First-principles data

Sc2YH3I6 in #8 by rVV10 → K_0 31 GPa
digallium trisulfide (Ga2S3) in #109 by SevenNet-0 (machine-learned potential) → K_0 26 GPa [experiment: Ga2S3 (Cc): bulk modulus = 47 GPa (powder, high-pressure X-ray diffraction)]